r2SCAN+D3(BJ) predicts that MoW2N6 in C222, no. 21 has a lowest zone-centre optic mode frequency (negative when imaginary) of -27.19 1/cm.
DFT-PBEsol predicts that Hf3VC2N2 in P4mm has a C33 of 570.0 GPa, a C44 of 152.2 GPa, a Poisson's ratio (Hill) of 0.216, a vL (polycrystal) of 6.483 km s⁻¹, a transverse acoustic velocity vT in polycrystalline form of 3.903 km s⁻¹ and a θD^el of 574.2 K.
DFT (LDA) gives RuSi in Pnma a formation energy per atom of -0.6 eV/atom. As measured, RuSi (phase not stated) has a formation enthalpy of -84.5 kJ/mol (298 K).
HISS+SOC predicts that BaAgCuSi in R3m has a density of states N(E) averaged over approximately EF ± 0.2 eV of 0.277 states/eV per atom and a ⟨vF⟩ of 7.392 10⁵ m/s.
DFT-PBEsol predicts that Mg2FeH6 in Fm-3m, no. 225 (pressure: 20 GPa) has a Voigt–Reuss–Hill shear modulus of 93.82 GPa, a Hill-averaged Young's modulus of 234.6 GPa, a C11 of 269.4 GPa, a C12 of 100.2 GPa and a C44 of 100.5 GPa.
hybrid DFT (HSE06) gives CaCuO2 in P4/mmm, no. 123 (+1% isotropic strain within the (100) plane) (remark: without LO-TO splitting) a top zone-centre optical mode of 616 1/cm. In the lab, CaCuO2 (infinite-layer, P4/mmm) shows a highest zone-centre phonon of 573 cm⁻¹ (film, 300 K, infrared reflectivity).
DFT (LDA) gives Ti2CuAl3 in R-3m, no. 166 (+0.75% isotropic strain within the (11-20) plane) a density of states N(E) averaged over approximately EF ± 0.2 eV of 1.022 states/eV per atom and a maximum spin magnetic moment on a single atom of 0.000 μ_B.
TASK gives wolframite NiWO4 (-2% isotropic strain within the (001) plane) (remark: not the ground state) a magnetic moment per atom of 0.3 μ_B/atom.